{"formula": "C15 Co₂Ta", "sg": "Fd3̄m", "xc": "OFR2", "volume [Å³ per atom]": 12.3, "experiment": "volume 12.59 Å³/atom (diffraction)"}
{"formula": "zero-dimensional perovskite Cs4PbBr6", "sg": "R-3c", "xc": "PBE+D3", "volume [Å³ per atom]": 42.9, "experiment": "volume 42.84 Å³/atom (diffraction)"}